Computed values

Q: What does PBEsol give for ordered InP₀.₂₅Sb₀.₂₅As₀.₅ (No. 25) (remark: doubtful)?
A: The Debye temperature from elastic wave velocities is 235.1 K.

Task: estimate the PBE result for MgSiO₃ (No. 12).
Answer: Debye temperature from elastic wave velocities 650.9 K
As measured, MgSiO3 (Pbca) has a Debye temperature of 732 K (single crystal, from elastic constants, mean sound speed from measured single-crystal elastic constants).

Q: What does PET-OMat-S (machine-learned potential) give for In2AlBP4 (Cm)?
A: The Debye temperature from elastic wave velocities is 385.0 K.

Task: estimate the PBE result for Cd₆Te₅Se (No. 157).
Answer: Debye temperature from elastic wave velocities 158.3 K

Q: What does PBE give for InCsI₂ (No. 164)?
A: The Debye temperature from elastic wave velocities is 93.17 K.

Q: What does PET-OMat-S (machine-learned potential) give for SnCsI₂Br perovskite (No. 123)?
A: The Debye temperature from elastic wave velocities is 125.5 K.

Task: estimate the rev-vdW-DF2 result for ordered PbTe₀.₇₅Se₀.₂₅ (No. 221).
Answer: Debye temperature from elastic wave velocities 183.2 K

Q: What does LDA give for ordered Hf₀.₅Ti₀.₅N (No. 123)?
A: The Debye temperature from elastic wave velocities is 652.8 K.

Q: What does PET-OMAD-S (machine-learned potential) give for ordered PbSi₁.₅Ge₂.₅ (No. 44)?
A: The Debye temperature from elastic wave velocities is 253.7 K.

Task: estimate the PBEsol result for TiZrHfSiO₈ (No. 3).
Answer: Debye temperature from elastic wave velocities 495.4 K

Q: What does MACE-MPA-0 (machine-learned potential) give for Ga₂Pt₅Pd (No. 139)?
A: The Debye temperature from elastic wave velocities is 260.6 K.

Q: What does SevenNet-l3i5 (machine-learned potential) give for MgZnSnGeO6 (R3)?
A: The Debye temperature from elastic wave velocities is 476.8 K.

Task: estimate the PBEsol result for GaScMgO₄ (No. 160).
Answer: Debye temperature from elastic wave velocities 592.1 K

Q: What does MACE-MPA-0+D3(BJ) (machine-learned potential) give for GePbN2O (Cm)?
A: The Debye temperature from elastic wave velocities is 221.9 K.

Task: estimate the PET-OMat-S (machine-learned potential) result for ordered InP₀.₂₅Sb₀.₇₅ (No. 25).
Answer: Debye temperature from elastic wave velocities 205.0 K

Task: estimate the MACE-MPA-0 (machine-learned potential) result for Al2AsPO8 (I-4).
Answer: Debye temperature from elastic wave velocities 383.8 K

Task: estimate the MACE-MPA-0 (machine-learned potential) result for Al₂ScGaO₆ (No. 146).
Answer: Debye temperature from elastic wave velocities 725.5 K

Q: What does PET-OMAD-S (machine-learned potential) give for ordered Si₁.₅Ge₀.₅C (No. 44)?
A: The Debye temperature from elastic wave velocities is 738.1 K.

Q: What does PET-MAD-S 1.6 (machine-learned potential) give for NaCsF₃ (No. 221)?
A: The Debye temperature from elastic wave velocities is 186.4 K.

Q: What does PBE give for Zn₂SO (No. 115)?
A: The Debye temperature from elastic wave velocities is 366.1 K.

Task: estimate the SevenNet-0+D3(BJ) (machine-learned potential) result for CuInS2 (Ama2).
Answer: Debye temperature from elastic wave velocities 219.0 K
In experiments on CuInS2 (chalcopyrite, I-42d), the Debye temperature is 273 K (low-temperature limit, T to 0 K).

Task: estimate the PBE result for Fe₃Ta (No. 225).
Answer: Debye temperature from elastic wave velocities 388.1 K

Q: What does PBEsol give for CoFeNbSi (No. 216)?
A: The Debye temperature from elastic wave velocities is 456.2 K.

Q: What does PBE give for ordered Li₀.₅Na₁.₅O (No. 72)?
A: The Debye temperature from elastic wave velocities is 310.4 K.